First-principles data

Task: estimate the r2SCAN+U, with HSE06's ε∞ result for Ti8O13 [R-3, No. 148].
Answer: static permittivity 19.8

Task: estimate the r2SCAN+U result for Cr4AlNaO8 [F-43m, No. 216] (temperature: 300) (remark: without scattering by spins).
Answer: lattice thermal conductivity in its best direction at 300 K by the Boltzmann equation in r2SCAN+U 24.75 W/(m K), mean lattice thermal conductivity with one isotope of each element at 300 K by the Boltzmann equation in r2SCAN+U 24.87 W/(m K), lattice thermal conductivity along a at 300 K by the Boltzmann equation in r2SCAN+U 24.75 W/(m K), lattice thermal conductivity along b at 300 K by the Boltzmann equation in r2SCAN+U 24.75 W/(m K) and lattice thermal conductivity along c at 300 K by the Boltzmann equation in r2SCAN+U 24.75 W/(m K)

Q: What does Meep, on r2SCAN with the gap of HSE06 give for AlCu3Te2I2 [P-4m2, No. 115]?
A: The wire-grid extinction ratio at 248 nm is 46.7 dB and the wire-grid transmittance at 248 nm is 38 %.

Task: estimate the r²SCAN result for the (101) facet of SnZnCu2Se2S2 [Fmm2, No. 42] (remark: may be polar).
Answer: surface energy 0.46 J/m2

Task: estimate the r²SCAN result for Y2GeSe [R-3m, No. 166].
Answer: volume 25.1 Å³/atom

Q: What does r2SCANh give for Ga2Se5 [P21212, No. 18]?
A: The volume is 26.4 Å³/atom.

Q: What does r2SCAN+rVV10 give for the (01-15) surface of BiScSe2 [R-3m] (remark: perhaps lowered by a distortion)?
A: The surface energy is 0.44 J/m2.

Task: estimate the r2SCAN+rVV10 result for zinc(II) chloride [Ibam, No. 72].
Answer: volume 25.2 Å³/atom
In the lab, ZnCl2 (P21/c) shows a volume of 25.10 Å³/atom (diffraction).

Q: What does r2SCAN+rVV10 give for Na4UO5 [I4/m]?
A: The net moment is 0.00 μB/atom.

Q: What does HSE give for CdGe2Se [Pmn21]?
A: The theoretical least direct gap is 0.73 eV, the density is 5.40 g/cm³ and the energy above competing phases is 121 meV/atom.

Task: estimate the r2SCAN+DMFT at 600 K with no U on the anions result for MoNbO4 [P2/c, No. 13].
Answer: photon energy at which an insulator's absorption reaches 5 per μm by DMFT 1.3 eV, solar absorptance of a 200 nm film by DMFT 67 %, absorption coefficient at 633 nm by DMFT 9.8 per μm and reflectance at 633 nm by DMFT 24 %

Q: What does r2SCAN+rVV10 give for Ca4SbBr5 [P2/m, No. 10]?
A: The shear modulus is 10 GPa and the Young's modulus is 26 GPa.

Q: What does phonons at Γ and the response to a field (r2SCAN) give for full-Heusler AlTaFe2 (temperature: 300, bands: hse06, carriers: electrons, doping: 19)?
A: The static permittivity, as AMSET was given it is 48.8 and the polar phonon's effective energy is 41 meV.

Q: What does r²SCAN give for Hf6C3N4 [R3, No. 146]?
A: The theoretical band gap is 0.21 eV.

Task: estimate the r2SCAN+rVV10 result for Hf3GaInN3SeCl [P-3, No. 147].
Answer: net moment 0.00 μB/atom

Q: What does r2SCAN+rVV10 give for MgCd4S5 [I-4]?
A: The lattice thermal conductivity along a at 300 K by the Boltzmann equation in r2SCAN is 7.32 W/(m K), the lattice thermal conductivity along b at 300 K by the Boltzmann equation in r2SCAN is 7.32 W/(m K), the lattice thermal conductivity along c at 300 K by the Boltzmann equation in r2SCAN is 5.81 W/(m K), the free path beyond which half of the heat is carried at 300 K by the Boltzmann equation in r2SCAN is 188.5 nm, the mean lattice thermal conductivity with one isotope of each element at 300 K by the Boltzmann equation in r2SCAN is 6.95 W/(m K) and the share of the heat-carrying phonons' scattering that is by four-phonon collisions in r2SCAN with dispersion forces at 300 K is 22 %.

Task: estimate the HSE result for ScGa2RhO6 [P-3m1] (temperature: 300).
Answer: lattice thermal conductivity along c at 300 K by the Boltzmann equation in HSE06 18.86 W/(m K)

Task: estimate the an independent-particle absorption spectrum with spin-orbit coupling (r2SCAN, with HSE06's shift) result for Ga5As5H5I2BrCl2 [P3m1] (gap: HSE06, wavelength: 589, thickness: 500).
Answer: theoretical height of the onset of absorption above the band gap with spin-orbit coupling 0.66 eV, refractive index at 589 nm with spin-orbit coupling 2.68 and birefringence at 589 nm with spin-orbit coupling 0.555

Q: What does r²SCAN give for SrHg3Ti4O12 [R-3]?
A: The energy above competing phases is 34 meV/atom.

Task: estimate the r²SCAN result for PbZn11 [I41/amd, No. 141].
Answer: density 8.03 g/cm³, cohesive energy 1.55 eV/atom and states at Fermi level 0.21 per eV per atom

Q: What does r2SCAN, for the best-conducting or the mean polarisation give for Na4RuSi [P4/nmm] (remark: above a zero of ε1 at 3.92 eV that is too damped to count)?
A: The energy of the lowest plasmon for the best-conducting or the mean polarisation is 6.70 eV.

Q: What does PBEsol, with HSE06's band energies give for RuSi2 [Cmce, No. 64]?
A: The acoustic phonons' share of the holes' resistance, to the nearest 5% is 0.00 %, the momentum relaxation time of holes is 170 fs, the hole mobility from full matrix elements, along the best axis is 1700 cm²/(V s), the size of the Seebeck coefficient with 10¹⁸ holes per cm³, by that model is 230 μV/K, the holes' density-of-states mass on HSE06's bands is 0.19 mₑ and the weighted hole mobility, the mobility times the density-of-states mass to the power 3/2 is 130 cm²/(V s).

Q: What does r2SCAN, with a whole hole give for OF7P [Amm2, No. 38] (element: O, hole: whole)?
A: The first inflection of the O K edge with a whole hole is 533.7 eV, the first peak of the O K edge with a whole hole is 534.3 eV, the cross-section at the first peak of the O K edge with a whole hole is 11.081 Mb and the tallest peak of the O K edge with a whole hole is 534.3 eV.

Task: estimate the HSE result for beryllium diphosphide [P41212, No. 92].
Answer: theoretical band gap 2.08 eV

Task: estimate the HSE result for MgSr2C6O6N6 [R-3, No. 148].
Answer: net moment 0.00 μB/atom

Q: What does r2SCAN+rVV10 give for Gd2NaCsS4 [R-3m, No. 166]?
A: The largest atomic moment is 6.97 μB, the magnetisation is 0.00 T and the lead of parallel spins over the best other order is -2 meV per magnetic atom.

Q: What does r2SCAN+rVV10 give for Ga2CdHg3Mg2Cu2Te10 [C2, No. 5]?
A: The shear modulus is 17 GPa and the Young's modulus is 45 GPa.

Q: What does r²SCAN give for TaW [Imma]?
A: The volume is 16.8 Å³/atom.

Task: estimate the r²SCAN result for Cu4Si [P213, No. 198].
Answer: volume 11.7 Å³/atom

Task: estimate the r2SCAN+rVV10 result for the (10-11) facet of Bi2SF4 [R-3m, No. 166] (remark: perhaps lowered by a distortion).
Answer: surface energy 0.55 J/m2

Task: estimate the linear response in r2SCAN result for CoNiSi4 [R-3m] (spin-orbit: if heavy).
Answer: electron-phonon coupling λ 0.22

Q: What does r²SCAN give for YDyO2S [P3m1, No. 156]?
A: The bulk modulus is 129 GPa.